Simulation summary

compound  space group  system  method  remark  result  expt.
CaCu₂O₄  P4₂/mmc  -  r2SCAN meta-GGA  -  modulus of rigidity (G) 39 GPa; Young's modulus of elasticity 100 GPa  -
Rb4SrCl6  R-3c  -  r²SCAN+rVV10  -  total magnetic moment per atom 0.00 μB/atom  -
Fe₄Co₂GaSb₂  Cmcm  -  r²SCAN, with faces that a learned potential relaxed and DFT didn't  -  nanoparticle formation energy ΔE_f at a size of 5 nm, using slab models relaxed only with a machine-learned interatomic potential 0.219 eV/atom  -
Li2CuAlP2  P-4m2  (112) surface, slab: large  the study of adsorption in HSE06 (starting from r²SCAN's structures)  -  energy of adsorption of CO from the Heyd–Scuseria–Ernzerhof (HSE06) functional -0.43 eV  -
Rb₃Ca₂Cl₇  I4/mmm  -  r²SCAN+rVV10  -  mean atomic volume 31.5 A^3/atom  -
ThNi  Cmcm  -  r2SCAN meta-GGA  -  mean atomic volume 21.6 A^3/atom  ThNi (Pnma): volume = 21.61 Å³/atom (diffraction)
Ba₉W₇O₂₇  R-3m  -  r2SCAN meta-GGA  -  modulus of rigidity (G) 69 GPa; Young's modulus of elasticity 175 GPa  -
Zr₂OsAl₃  P6₃/mmc  -  r2SCAN meta-GGA  -  transport spin polarization (negative if minority spins dominate) 10 %; lowest intraband plasma frequency over all polarization directions 2.18 eV; max. eigenvalue of the ω_p tensor 3.85 eV; bulk resistivity times mean free path, ρ_0λ 22.4 10⁻¹⁶ Ω m²; resistivity × electron MFP, best axis 14.3 10⁻¹⁶ Ω m²; resistivity scaling figure of merit ρ_0 × λ (worst axis) 31.1 10⁻¹⁶ Ω m²  -
Sr₇BeMn₁₆F₄₈  P31m  -  HSE06 hybrid DFT  the magnetic order is undecided  total magnetic moment per atom 0.00 μB/atom  -
Sc₃AsS₃  Pm-3m  -  r2SCAN meta-GGA  -  heat of formation -1.88 eV/atom  -
LiSr₂Zn₂As₃  P6₃/mmc  -  DD-RSH-CAM with spin-orbit coupling  -  calculated E_g 1.06 eV  -
Si₂₄O₄₇  P2  -  r²SCAN+rVV10  -  ρ 2.34 g/cm3; decomposition energy (negative if stable) 50 meV atom⁻¹; atomization energy per atom 6.50 eV/atom  -
AlW₃N₆(0001) surface  P6₃/mcm  -  r2SCAN meta-GGA  -  surface energy 2.06 J/m^2  -
SrTh₁₃RuS₁₃  Cmcm  -  r²SCAN+rVV10  -  specific surface energy of the easiest face in its most favourable termination 0.57 J/m^2; electron work function for the energetically most favorable surface orientation and termination 1.50 eV  -
La₁₁Cr₄ThN₂₀  P4  -  DFT (PBEsol)  -  mean atomic volume 14.3 A^3/atom  -
KLaNi4Si4  P4/mmm  -  r2SCAN meta-GGA  -  total magnetic moment per atom 0.00 μB/atom  -